DFT results

crystal	space group	system	method	remark	work function [eV]	measured
monoclinic CoGeNiSi (001)	P2₁/m	17.6 Å film	DFT-LDA	-	4.69	-
rhombohedral Cu₃Ni₂ (10-11)	R-3m	6.5 Å film	GGA-PBE	-	4.61	-
CrTe	Fm-3m	(001) surface, 14.3 Å film	r²SCAN+rVV10	-	4.41	-
cubic CdNa₂Si (110)	F-43m	9.9 Å film	r²SCAN	-	2.65	-
orthorhombic CN₂Nb₃ (010)	Immm	4.4 Å film	GGA-PBE	-	3.23	-
ZnAl2	Immm	(001) surface, 8.5 Å film	PBE+D3	-	3.82	-
hexagonal BiClTe	P6₃mc	2D sheet, 4 layers	r²SCAN	doubtful	3.90	BiClTe (P63mc): work function = 6.2 eV ((001) face, 300 K, secondary photoelectron cutoff)
Ce2NAs	R-3m	(11-20) surface, 3.8 Å film	GGA-PBEsol	-	2.53	-
orthorhombic Si₂TiZr (100)	Pmn2₁	3.7 Å film	GGA-PBE	-	3.78	-
Br₃F₃V₂	-	2D sheet	WC	doubtful	5.77	-
cubic PtSiV (110)	F-43m	4.1 Å film	RPBE	-	4.21	-
orthorhombic GeSi₃TaW (010)	Amm2	9.2 Å film	GGA-PBEsol	-	4.37	-
Pd	-	(10-10) slab, about 9 Å thick	r²SCAN	-	5.19	-
orthorhombic O₃RuSr (001)	-	5.6 Å film	GGA-PBE	-	3.96	O3RuSr (perovskite, Pnma): work function = 5.2 eV
AsGeSe	-	neutral As antisite on the Ge site (site 1 of 2) in a sheet, 24-atom cell	GGA-PBEsol	-	4.36	-
rhombohedral C₂CrTa (10-10)	R-3m	4.4 Å film	GGA-PBEsol	-	4.24	-
rock-salt HfN (001)	Fm-3m	6.8 Å film	GGA-PBEsol	-	2.33	HfN (Fm-3m): work function = 3.7 eV
monoclinic MoReSe₄	C2/m	2D sheet, 2 layers	GGA-PBE	-	4.15	-
layered LiMoO₂ (11-20)	R-3m	4.1 Å film	GGA-PBEsol	-	3.05	-
FeSi-type OsSi (001)	-	7.2 Å film	GGA-PBE	-	4.86	-
monoclinic GePt₂Si (010)	P2₁/m	7.3 Å film	GGA-PBEsol	-	4.82	-
orthorhombic NiS₅Ta₂	Cmcm	2D sheet, 2 layers	PBE+D3(BJ)	-	5.49	-
orthorhombic GePt (010)	-	7.4 Å film	GGA-PBE	-	4.76	-
monoclinic AsPTa (010)	C2/m	8.3 Å film	r²SCAN	-	4.70	-
TiNbO4	Cmmm	(100) surface, 9.9 Å film	vdW-DF	-	4.87	-
monoclinic Cr₃STi₃ (010)	Cm	3.8 Å film	DFT-LDA	doubtful	3.77	-
body-centered tetragonal In (001)	-	4.6 Å film	GGA-PBE	-	3.89	In (I4/mmm): work function = 4.16 eV
RhCo	R-3m	(10-11) surface, 9.0 Å film	GGA-PBE	-	4.50	-
rhombohedral BiSbSnTe₄	R3m	2D sheet, 2 layers	rev-vdW-DF2	doubtful	4.45	-
AuSn₄	-	(001) slab, about 10 Å thick	GGA-PBEsol	-	4.39	-
cubic CdInLiNi (110)	F-43m	9.0 Å film	GGA-PBEsol	-	4.18	-
HfIrSi2	Pmn21	(100) surface, 4.0 Å film	GGA-PBE	-	4.51	-